Simulation summary

Calculations on the (110) surface of Sn3GeSe4 (P2/c) (10.5 Å film) with hybrid DFT (HSE06) yield a calculated energy band gap of 0.87 eV.
Calculations on the (010) surface of HfMnO4 (P2/c) (10.3 Å film) with HISS (remark: not the ground state) yield a calculated energy band gap of 3.37 eV.
Calculations on Cl2O2Pb2Sr (C2/m, no. 12) with DFT (LDA) yield a calculated energy band gap of 2.24 eV.
With r2SCAN+D3(BJ), we obtain for InAl4GaTe3Se3 (Cm) a calculated energy band gap of 1.66 eV.
With HISS, we obtain for the Sc6Se5Zn(010) surface (C2/m, no. 12) (5.7 Å thick film) a calculated energy band gap of 0.00 eV.
With DFT-PBEsol, we obtain for the (010) surface of MnGa2O4 (C2/m) (4.5 Å film) (remark: not the ground state) a calculated energy band gap of 0.00 eV.
Calculations on PbPdYb (P-62m, no. 189) with hybrid DFT (HSE06) yield a calculated energy band gap of 0.00 eV.
Calculations on a (10-11)-oriented slab of Ag3Ga3Mg (about 13 Å thick, orientation given in the ordered crystal's axes, with copper in place of the outermost silver) with hybrid DFT (HSE06) yield a calculated energy band gap of 0.00 eV.
In experiments on bulk TiOCl (orthorhombic FeOCl type, Pmmn), the band gap is 2.0 eV (optical spectroscopy). Calculations on a sheet of TiOCl (Pmmn) (1 layer) with DFT (LDA) yield a calculated energy band gap of 0.00 eV.
With DFT-PBEsol, we obtain for InLa6Zn (I4/mmm, no. 139) a calculated energy band gap of 0.00 eV.
With hybrid DFT (HSE06), we obtain for the Al5Co2Hf(100) surface (I4/mmm, no. 139) (5.9 Å thick film) a calculated energy band gap of 0.00 eV.
With DFT (LDA), we obtain for CdHgS2 (P-4m2) a calculated energy band gap of 0.00 eV.
With hybrid DFT (HSE06), we obtain for the (111) surface of Fe3As (Pm-3m) (4.1 Å film) a calculated energy band gap of 0.00 eV.
With DFT-PBEsol, we obtain for the AlAuTi(11-20) surface (P-6m2, no. 187) (8.7 Å thick film) a calculated energy band gap of 0.00 eV.
With hybrid DFT (HSE06), we obtain for the ordered Hf0.2Zr0.4Ti0.4N(110) surface (I4mm, no. 107) (4.4 Å thick film) a calculated energy band gap of 0.00 eV.
With HISS, we obtain for the Cd2MgO3(010) surface (Cc, no. 9) (5.2 Å thick film) a calculated energy band gap of 3.46 eV.